Simulation summary

Task: estimate the r2SCAN meta-GGA result for Pd₇Sr₃Si₂ [No. 12].
Answer: lattice constant a 9.918 Å, lattice constant b 5.729 Å and lattice constant c 8.804 Å

Task: estimate the r2SCAN meta-GGA result for Ga₂Ni₄TiSc [No. 38].
Answer: lattice constant a 7.837 Å, lattice constant b 4.009 Å, lattice constant c 6.948 Å, density 7.105 g/cm³, mean distance to the nearest neighbour 2.456 Å and mean distance from Ga to its 6 nearest neighbours 2.406 Å

Task: estimate the r2SCAN meta-GGA result for an O_{N} center in filled beta-Mn-type Ni₂Mo₃N (1-in-4 replacement).
Answer: lattice constant a 6.611 Å, mean distance from the doped site to its 6 nearest neighbours 2.100 Å and change in volume per atom 0.077 %

Task: estimate the r2SCAN meta-GGA result for VNbCSn [No. 164].
Answer: lattice constant a 3.196 Å and lattice constant c 13.33 Å

Task: estimate the HSE06+D3 result for TeP₂O₆F₂ [No. 147].
Answer: lattice constant a 5.213 Å, lattice constant c 6.813 Å, density 3.351 g/cm³, mean distance to the nearest neighbour 1.574 Å and mean spacing of the layers 6.813 Å

Task: estimate the r2SCAN meta-GGA result for a Ta_{Hf} center in HfBaN₂ [No. 129] (1-in-8 replacement).
Answer: lattice constant a 4.126 Å, lattice constant c 8.354 Å, mean distance from the doped site to its 5 nearest neighbours 2.068 Å and change in volume per atom -0.760 %

Q: What does r2SCAN meta-GGA give for a B_{Al} center (site 6 of 6) in Al₆PAsSb₄ [No. 1] (1-in-24 replacement)?
A: The lattice constant a is 4.197 Å, the lattice constant b is 8.414 Å, the lattice constant c is 9.350 Å, the mean distance from the doped site to its 4 nearest neighbours is 2.224 Å and the change in volume per atom is -1.952 %.

Q: What does r2SCAN meta-GGA give for Ba5Ga5Sn [P-6m2]?
A: The lattice constant a is 5.998 Å and the lattice constant c is 11.00 Å.
In the lab, it shows a = 5.995, c = 10.86 Å (diffraction).

Q: What does GGA-PBEsol give for a Zr_{Nb} center in Co₄RuNb [No. 216] (1-in-4 replacement)?
A: The lattice constant a is 6.616 Å, the mean distance from the doped site to its 16 nearest neighbours is 2.805 Å and the change in volume per atom is 1.121 %.

Task: estimate the r2SCAN meta-GGA result for a Ru_{Cd} center in CdSe [No. 225] (3.7% Ru-doped).
Answer: lattice constant a 5.670 Å, mean distance from the doped site to its 6 nearest neighbours 2.576 Å and change in volume per atom -0.835 %

Q: What does HSE06 hybrid DFT give for NaLaHf2O6 [Imm2]?
A: The lattice constant a is 5.772 Å, the lattice constant b is 8.051 Å and the lattice constant c is 5.715 Å.

Task: estimate the r2SCAN meta-GGA result for an In_{Sn} center (site 1 of 2) in Sn₃AgPd₁₂ [No. 123] (1-in-6 replacement).
Answer: lattice constant a 4.014 Å, lattice constant c 15.77 Å, mean distance from the doped site to its 12 nearest neighbours 2.836 Å and change in volume per atom -0.083 %

Task: estimate the r2SCAN meta-GGA result for a Mn_{V} center (site 2 of 7) in CoV₁₅ [No. 65] (3.33% Mn-doped).
Answer: lattice constant a 5.904 Å, lattice constant b 8.447 Å, lattice constant c 8.255 Å, mean distance from the doped site to its 8 nearest neighbours 2.521 Å and change in volume per atom -0.811 %

Q: What does r2SCAN meta-GGA give for IrFr₄O₄ [No. 12] (remark: not the ground state)?
A: The lattice constant a is 10.82 Å, the lattice constant b is 6.811 Å and the lattice constant c is 6.965 Å.

Task: estimate the r2SCAN meta-GGA result for an I_{Se} center in Al₃AgAs₂Se₂ [No. 115] (1-in-8 replacement).
Answer: lattice constant a 4.036 Å, lattice constant c 11.94 Å, mean distance from the doped site to its 4 nearest neighbours 2.941 Å and change in volume per atom 2.163 %

Q: What does r2SCAN meta-GGA give for Cu₃Li [No. 166]?
A: The lattice constant a is 5.085 Å, the lattice constant c is 6.178 Å, the density is 7.114 g/cm³, the mean distance to the nearest neighbour is 2.529 Å and the mean distance from Li to its 12 nearest neighbours is 2.536 Å.

Task: estimate the r2SCAN meta-GGA result for PtIr₃ [No. 166].
Answer: lattice constant a 2.738 Å, lattice constant c 26.75 Å, density 22.14 g/cm³, mean distance to the nearest neighbour 2.701 Å and shortest distance between two atoms 2.689 Å

Q: What does r2SCAN meta-GGA give for a Co_{Cu} center in TaCu₃S₃Te [No. 160] (1-in-12 replacement)?
A: The lattice constant a is 8.039 Å, the lattice constant c is 9.403 Å, the mean distance from the doped site to its 6 nearest neighbours is 2.540 Å and the change in volume per atom is -0.244 %.

Task: estimate the r2SCAN meta-GGA result for an ultrathin sheet of TaPt₃TeSe₇.
Answer: lattice constant a 3.694 Å, lattice constant b 12.56 Å and height between the outermost atoms 3.460 Å

Task: estimate the r2SCAN meta-GGA result for an Al_{Ge} center in Sn₂GeSi₉ [No. 156] (1-in-4 replacement).
Answer: lattice constant a 3.957 Å, lattice constant c 19.93 Å, mean distance from the doped site to its 4 nearest neighbours 2.525 Å and change in volume per atom 0.070 %

Q: What does GGA-PBEsol give for a (110) film of NbVMn2 (about 10 Å thick)?
A: The lattice constant a is 4.153 Å, the lattice constant b is 5.874 Å, the mean distance to the nearest neighbour is 2.452 Å and the height between the outermost atoms is 8.511 Å.

Q: What does r2SCAN meta-GGA give for double perovskite WCdBa₂O₆?
A: The lattice constant a is 8.382 Å.

Task: estimate the r2SCAN+D3(BJ) result for Ta₂Hf₃S₃Se₇ [No. 156].
Answer: lattice constant a 3.611 Å and lattice constant c 30.59 Å

Task: estimate the GGA-PBEsol result for a W_{Ni} center in Al₂NiO₄ [No. 141] (1-in-4 replacement).
Answer: lattice constant a 5.738 Å, lattice constant c 8.185 Å, mean distance from the doped site to its 4 nearest neighbours 1.942 Å and change in volume per atom 2.568 %

Q: What does r2SCAN meta-GGA give for In substituting for Zn in Zn3N2 [Ia-3] (1 in 24)?
A: The lattice constant a is 9.793 Å, the mean distance from the doped site to its 4 nearest neighbours is 2.188 Å and the change in volume per atom is 2.396 %.

Task: estimate the r2SCAN meta-GGA result for LaPdGeN [P4/nmm].
Answer: lattice constant a 3.982 Å, lattice constant c 8.863 Å, density 7.844 g/cm³, mean distance to the nearest neighbour 2.157 Å and shortest distance between two atoms 1.890 Å

Task: estimate the r2SCAN meta-GGA result for a Zr_{W} center (next to 2 Mo, 1 Nb and 5 W) in MoW₄Nb [No. 12] (1-in-24 replacement).
Answer: lattice constant a 9.567 Å, lattice constant b 4.526 Å, lattice constant c 5.512 Å, mean distance from the doped site to its 8 nearest neighbours 2.819 Å and change in volume per atom 0.882 %

Q: What does r2SCAN meta-GGA give for Al₃NiY₃Ge₂ [No. 157]?
A: The lattice constant a is 6.937 Å and the lattice constant c is 4.161 Å.

Task: estimate the r2SCAN+rVV10 result for PtCoSe₄ [No. 12].
Answer: lattice constant a 11.86 Å, lattice constant b 3.626 Å, lattice constant c 6.304 Å, density 8.233 g/cm³, mean distance to the nearest neighbour 2.397 Å and β of the conventional cell 122.0 °

Q: What does GGA-PBEsol give for OsPuB₄ [No. 65] (remark: not the ground state)?
A: The lattice constant a is 7.327 Å, the lattice constant b is 9.386 Å and the lattice constant c is 3.490 Å.

Q: What does r2SCAN meta-GGA give for LaPdZn [P31m]?
A: The lattice constant a is 7.477 Å and the lattice constant c is 4.050 Å.

Q: What does GGA-PBEsol give for CoFeSb₄ [No. 10]?
A: The lattice constant a is 5.674 Å, the lattice constant b is 3.221 Å, the lattice constant c is 6.390 Å, the density is 8.558 g/cm³, the mean distance to the nearest neighbour is 2.523 Å and the β of the conventional cell is 90.15 °.